First-principles data

Compound; Symmetry; Theory; Remark; Result; experiment
tetragonal NdFe2Si2; #139; DFT-r2SCAN; 4f moments left out; "largest atomic moment 2.66 μB; magnetisation 0.72 T; size of the spin polarisation at Fermi level 12 %; lead of parallel spins over the best other order 28 meV per magnetic atom"; -
trigonal Mo7Se8; #144; DFT-r2SCAN; the magnetic order is undecided; "largest atomic moment 1.65 μB; magnetisation 0.07 T; size of the spin polarisation at Fermi level 68 %; lead of parallel spins over the best other order 1 meV per magnetic atom"; -
V12O13; R-3; DFT-r2SCAN; -; "largest atomic moment 1.88 μB; magnetisation 0.00 T; lead of parallel spins over the best other order -318 meV per magnetic atom"; -
orthorhombic Ca2TaO4; #61; DFT-r2SCAN; the magnetic order is undecided; "largest atomic moment 0.29 μB; magnetisation 0.00 T; size of the spin polarisation at Fermi level 0.00 %; lead of parallel spins over the best other order -0.2 meV per magnetic atom"; -
trigonal CsSc8Te10; #147; DFT-r2SCAN; the magnetic order is undecided; "largest atomic moment 0.17 μB; magnetisation 0.01 T; size of the spin polarisation at Fermi level 9 %; lead of parallel spins over the best other order -1 meV per magnetic atom"; -
orthorhombic Ba4RuO5; #71; DFT-r2SCAN; -; "largest atomic moment 1.01 μB; magnetisation 0.00 T; lead of parallel spins over the best other order -55.6 meV per magnetic atom"; -
monoclinic Fe4CoSb2Te2; #8; DFT-r2SCAN; -; "largest atomic moment 2.97 μB; magnetisation 0.86 T; size of the spin polarisation at Fermi level 74 %; lead of parallel spins over the best other order 16 meV per magnetic atom"; -
TiNb12Se25; Pm; r²SCAN+rVV10; the magnetic order is undecided; "largest atomic moment 0.67 μB; magnetisation 0.08 T; size of the spin polarisation at Fermi level 13 %; lead of parallel spins over the best other order -1 meV per magnetic atom"; -
Mn3B4; Immm; DFT-r2SCAN; -; "largest atomic moment 2.45 μB; magnetisation 1.44 T; size of the spin polarisation at Fermi level 14 %; lead of parallel spins over the best other order 34 meV per magnetic atom"; ordered moment = 2.92 μB (powder, for Mn, Mn at 2(c) site, neutron diffraction)
L10 NiCu; -; DFT-r2SCAN; -; "largest atomic moment 0.37 μB; magnetisation 0.19 T; size of the spin polarisation at Fermi level 57 %; lead of parallel spins over the best other order 7 meV per magnetic atom"; -
cubic Fe2PtGa; #216; DFT-r2SCAN; -; "largest atomic moment 3.03 μB; magnetisation 1.22 T; size of the spin polarisation at Fermi level 30 %; lead of parallel spins over the best other order 149 meV per magnetic atom"; -
BaV4C4; P-42m; DFT-r2SCAN; -; "largest atomic moment 0.32 μB; magnetisation 0.00 T; size of the spin polarisation at Fermi level 0.00 %; lead of parallel spins over the best other order -7 meV per magnetic atom"; -
rhombohedral Mg3Ti4ReN8; #166; DFT-r2SCAN; -; "largest atomic moment 0.55 μB; magnetisation 0.06 T; size of the spin polarisation at Fermi level 19 %; lead of parallel spins over the best other order 4 meV per magnetic atom"; -
cubic perovskite SrMnO3; -; DFT-r2SCAN; -; "largest atomic moment 2.39 μB; magnetisation 0.00 T; lead of parallel spins over the best other order -101 meV per magnetic atom"; ordered moment = 2.6 μB (cubic, for Mn, 77 K)
monoclinic KVTe2; #12; r²SCAN+rVV10; the magnetic order is undecided; "largest atomic moment 2.14 μB; magnetisation 0.21 T; size of the spin polarisation at Fermi level 77 %; lead of parallel spins over the best other order 2 meV per magnetic atom"; -
orthorhombic MoCuCd6As16; #23; r²SCAN+rVV10; -; "largest atomic moment 0.79 μB; magnetisation 0.00 T; lead of parallel spins over the best other order -3 meV per magnetic atom"; -
orthorhombic GaCrMo2O8; #71; DFT-r2SCAN; -; "largest atomic moment 2.24 μB; magnetisation 0.00 T; lead of parallel spins over the best other order -19 meV per magnetic atom"; -
4H(b)-TaSe2; -; r²SCAN+rVV10; -; "largest atomic moment 0.33 μB; magnetisation 0.00 T; size of the spin polarisation at Fermi level 0.00 %; lead of parallel spins over the best other order -20 meV per magnetic atom"; -
SrCoAs; P213; DFT-r2SCAN; -; "largest atomic moment 1.75 μB; magnetisation 0.00 T; lead of parallel spins over the best other order -10 meV per magnetic atom"; -
tetragonal MnFe6Co4Al; #129; DFT-r2SCAN; -; "largest atomic moment 3.02 μB; magnetisation 2.07 T; size of the spin polarisation at Fermi level 8 %; lead of parallel spins over the best other order 42 meV per magnetic atom"; -
triclinic CuMn3O7; #2; r²SCAN+U; -; "largest atomic moment 2.62 μB; magnetisation 0.82 T; lead of parallel spins over the best other order 6 meV per magnetic atom"; -
monoclinic CaIrO3; #14; DFT-r2SCAN; -; "largest atomic moment 0.23 μB; magnetisation 0.00 T; size of the spin polarisation at Fermi level 0.00 %; lead of parallel spins over the best other order -5 meV per magnetic atom"; CaIrO3 (Cmcm): saturation moment per atom = 0.008 μB (polycrystal, 5 K, SQUID magnetometry)
CoIrN4I3; Cmmm; DFT-r2SCAN; -; "largest atomic moment 2.42 μB; magnetisation 0.00 T; lead of parallel spins over the best other order -40 meV per magnetic atom"; -
monoclinic SrW2O6; #12; r²SCAN+U; the magnetic order is undecided; "largest atomic moment 0.45 μB; magnetisation 0.18 T; lead of parallel spins over the best other order 0.0 meV per magnetic atom"; -